DFT results

With AM05, we obtain for PtFe2Mn3 [P3m1, no. 156] (remark: not the ground state) a magnetic moment per atom of 2.65 μB per atom.

With r²SCAN, we obtain for Fe4V3 [I4/mmm, no. 139] (remark: doubtful) a magnetic moment per atom of 0.89 μB per atom.

With LDA, we obtain for In4Co [Im-3m, no. 229] a magnetic moment per atom of 0.08 μB per atom.

With PBEsol+SOC, we obtain for wurtzite MnS (parallel spins) a magnetic moment per atom of 2.45 μB per atom.

Calculations on CuMoO4-III [P-1] (+2% biaxial strain in the (001) plane) with mBEEF yield a magnetic moment per atom of 0.17 μB per atom.

With LDA, we obtain for antiperovskite Co4N (P = 12 GPa) a magnetic moment per atom of 1.18 μB per atom.

Calculations on La2Co2NiPt [Pmma] (Pmma order with 100% unlike pairs) with GAM yield a magnetic moment per atom of 0.34 μB per atom.

Calculations on Ni2Cu4Ti2B [I4/mmm, no. 139] (same cell size and shape as Ti2Rh4Ni2B) with r²SCAN yield a magnetic moment per atom of 0.38 μB per atom.

Calculations on V3MnGa2C2 [P3m1] with WC yield a magnetic moment per atom of 0.33 μB per atom.

Calculations on MoWV2S8 [Imm2, no. 44] with LDA yield a magnetic moment per atom of 0.00 μB per atom.

Calculations on C14H14NiO16 [P-1, no. 2] with r2SCAN+rVV10 yield a magnetic moment per atom of 0.04 μB per atom.

With LDA, we obtain for NbTaFeO6 [Cm, no. 8] (parallel spins) a magnetic moment per atom of 0.44 μB per atom.

Calculations on Ni2FeMg5O8 [P4/mmm, no. 123] with HSE06 (remark: not the ground state) yield a magnetic moment per atom of 0.50 μB per atom.

Calculations on CrCl3 [Pm-3m, no. 221] with PBEsol (remark: not the ground state) yield a magnetic moment per atom of 0.75 μB per atom. In the lab, CrCl3 (rhombohedral low-temperature phase, R-3) shows a saturation moment per atom of 0.75 μB (in a saturating field, 2 K, magnetization).

Calculations on CrV2TiN4 [Imma, no. 74] (ordered, space group Imma, 46% unlike pairs) with PBEsol yield a magnetic moment per atom of 0.29 μB per atom.

With PBEsol+SOC, we obtain for Fe2ZnSi [P4/mmm] (+4.5% uniaxial strain along [001], other dimensions held) a magnetic moment per atom of 0.36 μB per atom.

With LDA, we obtain for Fe2Co3Ga [C2/m] a magnetic moment per atom of 1.53 μB per atom.

Calculations on PtCoMnMg [P-42m, no. 111] with HSE06 yield a magnetic moment per atom of 1.51 μB per atom.

With rev-vdW-DF2, we obtain for RuCeSbO [P4/nmm, no. 129] a magnetic moment per atom of 0.19 μB per atom.

Calculations on Co2Nb [P6_3/mmc, no. 194] (-4.5% biaxial strain parallel to (10-10)) with HSE06 (remark: doubtful: the cell isn't fully relaxed) yield a magnetic moment per atom of 1.50 μB per atom.

Calculations on Ru3TiBa4O12 [R-3m, no. 166] (P = 7.5 GPa) with MS1 yield a magnetic moment per atom of 0.20 μB per atom.

Calculations on Zr4CrC2N3 [I4mm] with HSE06 (remark: not the ground state) yield a magnetic moment per atom of 0.28 μB per atom.

Calculations on Al6RhCo [R3m, no. 160] with PBEsol yield a magnetic moment per atom of 0.17 μB per atom.

With WC, we obtain for CoPt4Ni3 [I4/mmm] a magnetic moment per atom of 0.66 μB per atom.